Calculated properties

Task: estimate the AM05 result for Sr₂SnTiO₆ (P4/mmm) (on the lattice of Ba2SnTiO6).
Answer: computed E_g^dir 2.179 eV

Task: estimate the DFT-PBE result for PbSrHfZrO6 (F-43m) (on the lattice of BaSrHfZrO6).
Answer: computed E_g^dir 3.002 eV

Q: What does PBE0@PBE give for AuLi₅Cl₆ (R3) (+2.4% uniaxial strain along [0001], other dimensions held)?
A: The computed E_g^dir is 4.783 eV.

Q: What does HSE06@PBE give for CdZnCl4 (I-4)?
A: The computed E_g^dir is 5.015 eV.

Q: What does DFT-HSE06 give for a 2D slab of In₂GaAlSe₆ (+3% biaxial strain in its plane)?
A: The computed E_g^dir is 1.948 eV.

Experiment gives unstrained ZnTe (F-43m) a band gap of 2.26 eV.
Task: estimate the GW (G₀W₀@PBE) result for ZnTe (F-43m) (-1% biaxial strain in the (001) plane).
Answer: computed E_g^dir 1.976 eV

Q: What does WC give for Mg₃STe₂ (P-3m1)?
A: The computed E_g^dir is 1.186 eV.

When unstrained AlSb (F-43m) is measured, the smallest direct gap is 2.2 eV (Gamma-point gap).
Q: What does GW (G₀W₀@PBE) give for AlSb (F-43m) (-0.8% biaxial strain in the (001) plane)?
A: The computed E_g^dir is 2.397 eV.

Experimentally, unstrained NaNbO3 (Pbcm) has a smallest direct gap of 4.45 eV (295 K, spectroscopic ellipsometry).
Q: What does PBE0 give for sodium niobate (R3m) (+2.4% biaxial strain in the (0001) plane)?
A: The computed E_g^dir is 5.665 eV.

Task: estimate the SCAN result for Al₄SbAs₃ (P-43m).
Answer: computed E_g^dir 1.039 eV

Task: estimate the DFT-r2SCAN result for NaLaHfSnO₆ (I-4) (+1.6% uniaxial strain along [110]).
Answer: computed E_g^dir 4.731 eV

Task: estimate the DFT (LDA) result for Mg₃Zn₂Cd₃S₈ (Pm).
Answer: computed E_g^dir 1.821 eV

Task: estimate the optB88-vdW result for In₄Cl₃Br (P4/mmm) (at 1.5 GPa).
Answer: computed E_g^dir 1.065 eV

Q: What does GW (G₀W₀@PBEsol) give for InGaS₂ (P-6m2)?
A: The computed E_g^dir is 1.896 eV.

Task: estimate the PBE0@PBE result for a 2D slab of WSSe (+1% uniaxial strain in its plane, at right angles to a shortest lattice vector).
Answer: computed E_g^dir 2.856 eV

Task: estimate the DFT-PBEsol result for calcite-type zinc carbonate.
Answer: computed E_g^dir 4.539 eV